K3Au3P2 (R-3m), temperature: 300, carriers: electrons, doping: 19
functional: r2SCAN's bands with HSE06's correction to the gap (without spin-orbit coupling)
calculated bandgap used in the calculation: 1.71 eV

MgZn₂P₂ (#164), temperature: 300, grain: 50
functional: Boltzmann equation in PET-MAD (on a structure that the potential relaxed and DFT didn't)
Tr(κL)/3 at 300 K (BTE, ML interatomic potential): 3.10 W/mK
κL along the highest-κL direction (BTE, MLIP, 300 K): 3.30 W/mK
lowest directional lattice thermal conductivity at 300 K from the Boltzmann transport equation with a machine-learning interatomic potential: 2.80 W/mK
lattice thermal conductivity anisotropy ratio κ_max/κ_min at 300 K (BTE, machine-learned potential): 1.18
Tr(κL)/3 of the isotope-pure crystal at 300 K from the phonon Boltzmann equation with an ML interatomic potential: 3.20 W/mK
MLIP-predicted mean relative line width of the phonon modes at 300 K from the Peierls-Boltzmann equation: 4.5 %

Tl3NbO4 (Imm2)
functional: DFT (r2SCAN)
conduction-band effective mass: 0.75 m_0

BaMn2As2 (I4/mmm)
functional: DFT (r2SCAN)
largest local moment: 3.94 μB
saturation magnetization: 0.00 T
FM stabilisation energy against the most favourable competing order: -441 meV per magnetic atom
expt.: ordered moment = 3.88 μB (tetragonal ThCr2Si2-type, for Mn, 10 K, neutron powder diffraction)

LaPtSi (#109)
functional: DFT-PBEsol
logarithmic average phonon frequency ω_log: 12.1 meV
London penetration depth λL in the clean limit: 93 nm
intrinsic coherence length ξ0: 42 nm
Fermi-surface variation of the superconducting energy gap Δ: 56 %

Si₂H₂S (#63)
functional: r2SCAN+rVV10
magnetic moment: 0.0 μB/atom

RbCu₂RhBr₆ (#162)
functional: r2SCAN+rVV10
remark: without LO-TO splitting
highest-frequency Γ mode without LO–TO splitting: 233 cm-1

LiAs (#14)
functional: DFT (r2SCAN)
average effective mass of the heavier carrier: 0.58 m_0